First-principles data

Formula	Space group	Case	Functional	Remark	Result	experiment
cubic Li₃Bi	-	-	revPBE+D3	-	calculated bandgap energy 0.4 eV	band gap 0.7 eV (thermal gap)
InAl₂PAs₂	P3m1, No. 156	-	DFT (PBEsol)	-	mass per unit volume 4.084 g cm⁻³; mean nearest-neighbour (NN) spacing 2.445 Å; lattice parameter a 4.058 Å; c lattice constant 9.969 Å; avg. NN distance at the In site (4 neighbors) 2.577 Å	-
hcp Cd	-	-	r2SCAN meta-GGA	-	bulk resistivity at room temperature 10 uOhm cm	resistivity 7.3 μΩ cm (hcp, 293 K)
delta-TiH₂	Fm3̄m, No. 225	ε_biax = -4.5% in the (001) plane	DFT-LDA	-	average volume per atom 7 Å³ per atom	unstrained TiH2 (Fm-3m): volume 7.25 Å³/atom (diffraction)
Cd₄Te₃S	P4̄3m, No. 215	-	DFT (PBEsol)	-	transverse sound velocity vt of the polycrystalline aggregate 1.605 km s⁻¹; θD from the mean sound velocity 170.0 K	-
C15 CaPd₂	Fd3̄m, No. 227	-	DFT (PBEsol)	-	electron-phonon coupling parameter 0.243; electronic MFP λe (T = 300 K) 7.847 nm	-
tetragonal ZrH₂	-	-	r2SCAN meta-GGA	-	basal-plane ρλ 20.36 10⁻¹⁶ Ω m²; bulk resistivity × MFP, c direction 19.02 10⁻¹⁶ Ω m²	-
sodium tin silicide (NaSnSi)	P4/nmm, No. 129	in the NaAlSi lattice	r2SCAN meta-GGA	-	average DOS within approximately ±0.2 eV of the Fermi level 0.411 states/eV per atom; ħω_p (directional average) 5.481 eV; intraband plasma frequency ωp (E ∥ ab) 6.083 eV; Drude ħω_p (c-axis component) 4.013 eV; directionally averaged resistivity–mean free path product 13.45 10⁻¹⁶ Ω m²; basal-plane ρλ 11.38 10⁻¹⁶ Ω m²	-
fcc Ir	Fm-3m	+1.8% shear strain between [001] and [110]	DFT (PBEsol)	-	electron-phonon coupling parameter 0.401; electronic MFP λe (T = 300 K) 9.032 nm	unstrained Ir (Fm-3m): electron–phonon coupling constant 0.34 (by McMillan's formula, from Tc and Debye temperature with mu* = 0.13)
calcium silicide (CaSi₂)	I4/mmm, No. 139	-	MACE-MPA-0 (machine-learned potential)	doubtful: the cell is unstable against strain in DFT	elastic constant C11 51.13 GPa; elastic constant C12 34.14 GPa; elastic constant C13 -3.39 GPa; elastic constant C33 145.8 GPa; elastic constant C44 -17.28 GPa	-
lithium fluoride (LiF)	-	+3% strain applied along the [001] axis	r2SCAN meta-GGA	-	E(ε) − E(0) 2.015 meV atom⁻¹; uniaxial stress (+ tensile, − compressive) 3.292 GPa	-
geikielite (MgTiO₃)	-	under 2.5 GPa	PET-OMAD-S (machine-learned potential)	-	bulk elastic modulus 180 GPa	MgTiO3 (R-3): bulk modulus 161 GPa (single crystal, high-pressure single-crystal X-ray diffraction)